Computed values

formula	space group	case	experimental value	method	remark	result
Mo₈Pd	I4/mmm, No. 139	in the unit cell of Nb₈Pd	-	r²SCAN	without LO-TO splitting	highest zone-center phonon frequency 237 cm-1
Al₃NPSb	P3m1, No. 156	-	-	PET-MAD-S 1.6 (machine-learned potential)	without LO-TO splitting	highest zone-center phonon frequency 683 cm-1
Sr₃As₂	P-3m1, No. 164	-	-	GGA-PBEsol	doubtful	mean electronic relative permittivity 8.897; long-wavelength refractive index (mean over directions) 2.983
Cd2MgZn3Te6	P1	-	-	r²SCAN	-	longitudinal speed of sound in a polycrystal 3.590 km/s; transverse speed of sound in a polycrystal 1.861 km/s; elastic Debye temperature 196.3 K
RbCeS₂	R-3m, No. 166	uniaxial [1-100] strain of +2.4%, laterally clamped	-	PBEsol+SOC	-	calculated band gap 0.00 eV
CaCuO2	P4/mmm	+1.6% biaxial strain in the (110) plane, other dimensions held	-	r²SCAN	-	phonon-limited resistivity at 300 K 7.5 μΩ cm
Cu5In	C2/m	+3% biaxial strain in the (001) plane, other dimensions held	-	GGA-PBEsol	-	lowest optical phonon at the zone centre (negative if imaginary) 69.07 cm⁻¹
LaMoO₄	C2/c, No. 15	-	-	r²SCAN	-	formation energy -2.88 eV/atom
rock-salt HfC	Fm-3m	+0.5% uniaxial strain along [110]	-	GGA-PBEsol	-	density of states within about 0.2 eV of the Fermi level 0.144 states/eV per atom; Drude plasma energy (mean over directions) 3.541 eV; resistivity times mean free path, ρλ (mean over directions) 26.88 10⁻¹⁶ Ω m²; energy relative to the unstrained cell 0.409 meV/atom; uniaxial stress, positive in tension 2.182 GPa
AgMn₂TlTe₄	I-42m, No. 121	-	-	MS0	doubtful	mean electron effective mass 0.18 m_e
CsK2Cl3	P-3m1	-	-	HSE	-	calculated smallest direct gap 6.284 eV
In2Ga3Sb5	R3m	-	Ga0.6In0.4Sb (alloy, F-43m): band gap 0.4 eV (polycrystal, 300 K, electrical and optical)	LDA	-	calculated band gap 0.00 eV
CaAl2O4	P21/m	+2.4% uniaxial strain along [100], other dimensions held	-	r²SCAN	-	static dielectric constant 10.5
AgGaGeSe₄	I-4, No. 82	uniaxially strained by +2.4% along [100]	-	r²SCAN	-	energy relative to the unstrained cell 1.477 meV/atom; uniaxial stress, positive in tension 0.778 GPa
Ti2Ir2RhPt3	Fmmm	-	-	PET-MAD-S 1.6 (machine-learned potential)	-	volume 14.5 Å³/atom
Hf₂ZrGa₃Al₆	Fmmm, No. 69	4 GPa	-	HISS+SOC	-	calculated band gap 0.00 eV
Ga₂AlAsSb₂	P3m1, No. 156	uniaxially strained by +2.25% along [0001]	-	BEEF-vdW	-	density of states within about 0.2 eV of the Fermi level 0.042 states/eV per atom; energy relative to the unstrained cell 3.947 meV/atom; uniaxial stress, positive in tension 2.022 GPa
ZrSiC2	P3m1	-1.2% biaxial strain in the (0001) plane	-	QSGW	-	calculated band gap 1.01 eV
Ca₂ZnRu₂	C2/m, No. 12	-	-	PET-OMat-S (machine-learned potential)	-	highest zone-centre vibration of the computed cell 273.1 cm⁻¹
AgAuS2	C2/m	+2% uniaxial strain along [100]	-	rVV10	-	lowest optical phonon at the zone centre (negative if imaginary) 48.64 cm⁻¹
CsYZnSe3	Cmcm	-	volume 29.82 Å³/atom (153 K, diffraction)	PET-OMAD-S (machine-learned potential)	-	volume 29.1 Å³/atom
CaCdC₂N₄	R-3m, No. 166	periodic 1/1 multilayer	-	GGA-PBEsol	-	static dielectric constant 9.8
Rb2AsOF5	I4mm	-	-	SevenNet-l3i5 (machine-learned potential)	without LO-TO splitting	highest zone-center phonon frequency 849 cm-1
Ra₂YBiO₆	C2/m, No. 12	-	-	GGA-PBEsol	-	calculated band gap 2.08 eV
Mg4Se3O5	R3	-	-	HSE	-	calculated band gap 2.65 eV
Ca₂CoO₃	Immm, No. 71	-	-	GGA-PBEsol	-	density of states within about 0.2 eV of the Fermi level 0.492 states/eV per atom; spin polarisation near the Fermi level -78.22 %; largest spin moment on one atom 0.939 μB
Ag3PO4	P-3m1	-	Ag3PO4 (P-43n): formation enthalpy -1.2804 eV/atom	r2SCAN+D3(BJ)	-	formation energy -1.22 eV/atom
K₄Pt₂SeS₃	C2, No. 5	-	-	r²SCAN	-	volume 24.9 Å³/atom
TiPtRhZn	I-4m2, No. 119	-	-	r²SCAN	-	density 11.96 g/cm³; mean distance to the nearest neighbour 2.671 Å; lattice constant a 4.043 Å; lattice constant c 6.984 Å; mean distance from the Rh site to its 12 nearest neighbours 2.734 Å
Ca₂SeH₂	P-3m1, No. 164	-	-	optB88-vdW	without LO-TO splitting	highest zone-center phonon frequency 982 cm-1
Ru₂GaAl	Fm-3m, No. 225	in the unit cell of Co₂GaAl	-	PET-OMAD-S (machine-learned potential)	-	lowest optical phonon at the zone centre (negative if imaginary) 241.6 cm⁻¹
IrAgCu2	P4/mmm	at 2.5 GPa	-	HISS	-	volume 13.6 Å³/atom